Simulation summary

Within PBE, the (001) surface plane of KMnS2 (No. 15) (thickness t = 7.3 Å) is found to have a work function of 4.5 eV. Neutral V_Nb in RbNbSe3 (No. 6) (cell size N_atoms = 30) was studied in PBEsol, where its avg. 1NN radial relaxation around the defect (+ outward, − inward) equals -0.348 angstrom and its largest displacement of a host atom equals 1.896 angstrom. Within MACE-MPA-0 (machine-learned potential), ScGaAl2O6 (No. 6) is found to have an E_form of -2.9 eV atom⁻¹. Within MACE-MPA-0 (machine-learned potential), TaW2CN2 (No. 38) is found to have a polycrystalline shear modulus in the Voigt-Reuss-Hill approximation of 162.9 GPa, a Young's modulus (Voigt–Reuss–Hill average) of 429.4 GPa, a Poisson's ratio ν_H in the Hill approximation of 0.318, a polycrystalline P-wave velocity of 6.216 km s⁻¹, a transverse acoustic velocity v_T in polycrystalline form of 3.209 km s⁻¹ and a Debye temperature from elastic wave velocities of 491.6 K. Neutral P_As in Al4P3As (No. 38) ((001) biaxial strain ε = -1.2%, 32-atom cell, relative to the pure elements) was studied in PBE+D3 (remark: doubtful: it includes the strain energy of another functional's geometry), where its defect formation energy equals -0.5 eV. The (001) surface plane of La2CdSnO6 (No. 14) (thickness t = 12.0 Å) was studied in PBEsol, where its CBM depth below vacuum equals 3.6 eV. Within PBEsol, spinel CdGa2O4 is found to have an average high-frequency dielectric constant of 4.585, a mean long-wavelength refractive index of 2.141 and a birefringence (n_e − n_o) of 0.000. Within r2SCAN+rVV10, Ba2YNbO6 (Fm-3m) is found to have a volume of 15 Å³/atom. In experiments on it, the volume is 14.99 Å³/atom (diffraction). Within PBEsol, the (001) surface plane of Rh3Te4 (No. 12) (thickness t = 11.8 Å) is found to have a mean density of states in a window of roughly ±0.2 eV centred on E_F of 0.729 states/eV per atom. A 2D sheet of PtSeTe (No. 156) (5 layers thick) was studied in PBE+D3(BJ), where its ⟨d_NN⟩ equals 2.607 angstrom, its out-of-plane distance between the outermost atoms equals 22.43 angstrom and its mean spacing of neighbouring layers equals 4.939 angstrom. Within PBE, CdZn3SeSTe2 (No. 8) is found to have a hole eff. mass (directional harmonic avg.) of 0.192 m₀, a polycrystalline shear modulus in the Voigt-Reuss-Hill approximation of 21.49 GPa, a Young's modulus (Voigt–Reuss–Hill average) of 56.11 GPa, a maximum phonon frequency at Γ (simulation cell) of 244.3 cm-1 and an enthalpy of mixing ΔH_mix from the Cmm2 end members CdZn3Se2Te2 and CdZn3S2Te2 of 1.174 meV atom⁻¹. The (110) surface plane of zinc-blende InP (thickness t = 22.8 Å) was studied in r²SCAN, where its ionisation energy equals 5.4 eV. In the lab, the (110) surface of InP (F-43m) shows an ionisation energy of 5.69 eV ((110) face, photothreshold). O_As in TaNbAsP (No. 7) (25% O substitution) was studied in r²SCAN, where its lattice constant a equals 4.737 angstrom, its lattice constant b equals 4.709 angstrom, its cell parameter along the c axis equals 6.197 angstrom, its average distance from the dopant site to its 6 nearest neighbors equals 2.453 angstrom and its volumetric strain based on volume per atom equals -4.283 %. Zn_Cu (site 1 of 4) in InCu7O4 (No. 12) (1 in every 14 substituted) was studied in r²SCAN, where its lattice constant a equals 6.184 angstrom, its lattice constant b equals 5.947 angstrom, its cell parameter along the c axis equals 9.418 angstrom, its average distance from the dopant site to its 2 nearest neighbors equals 1.945 angstrom and its volumetric strain based on volume per atom equals -0.818 %. Within r²SCAN, Pt5InPb (No. 123) is found to have a mean density of states in a window of roughly ±0.4 eV centred on E_F of 0.453 states/eV per atom. Within PBEsol, the (110) surface plane of WGeSi (No. 107) (thickness t = 9.2 Å) is found to have a work function of 4.4 eV.